| Compound | Space group | System | Functional | Volume per atom [Å³ per atom] | measured |
|---|---|---|---|---|---|
| Ni3Sn2Sb | P4/mmm | - | r²SCAN | 16.3 | - |
| P9Se4S2 | P-1 | - | PET-OMAD-S (machine-learned potential) | 20.7 | - |
| TiAg6Al5 | Cmmm | +1% biaxial strain in the (001) plane | GGA-PBEsol | 16.2 | - |
| Ga2AlAs3 | Cmc2_1 | -0.5% uniaxial strain along [100] | r²SCAN | 22.7 | - |
| AuAl8 | I4/mmm | - | GGA-PBEsol | 16.2 | - |
| TiTa2W5 | Pm | - | r²SCAN | 16.3 | - |
| Y2ScAlO6 | R-3 | - | SevenNet-l3i5+D3(BJ) (machine-learned potential) | 11.4 | - |
| TaNiSi | Pnma | - | GGA-PBEsol | 13.2 | - |
| Co5In2Ni | R3m | - | r²SCAN | 13.6 | - |
| Mg6S3Se2Te | R3m | - | r²SCAN | 25.4 | - |
| Co4Pd3Ni3 | P3m1 | - | r²SCAN | 12.2 | - |
| FeAu2Ag6 | C2/m | - | GGA-PBEsol | 16.2 | - |
| PbZnSeTe | P2/m | - | PET-MAD-S 1.6 (machine-learned potential) | 26.4 | - |
| YWF6 | Fm-3m | - | CHGNet 0.3.0 (machine-learned potential) | 20.1 | - |
| Ru2B3 | P6_3/mmc | - | PET-OMat-S (machine-learned potential) | 9.5 | volume = 9.36 Å³/atom (diffraction) |
| FeCo2B | Pnma | +1% biaxial strain in the (100) plane | MACE-MPA-0 (machine-learned potential) | 9.6 | - |
| Y2Ni6AlTl3 | C2/m | - | r²SCAN | 17.0 | - |
| Mn4GaC2As | P-6m2 | at 4.5 GPa | SCAN | 10.9 | - |
| Cd2Zn3SeSTe3 | Cm | Cm order with 67% unlike pairs | r²SCAN | 28.0 | - |
| PbMoF6 | P312 | +1.5% uniaxial strain along [0001] | GGA-PBEsol | 16.8 | - |
| Ga7As4Sb3 | R3 | - | r²SCAN | 25.2 | - |
| Cd3Hg2ZnSe6 | P3m1 | - | r²SCAN | 28.1 | - |
| cubic perovskite AgNiF3 | Pm-3m | - | r²SCAN | 12.2 | - |
| CSi5 | C222 | +3% biaxial strain in the (010) plane | MS0 | 17.0 | - |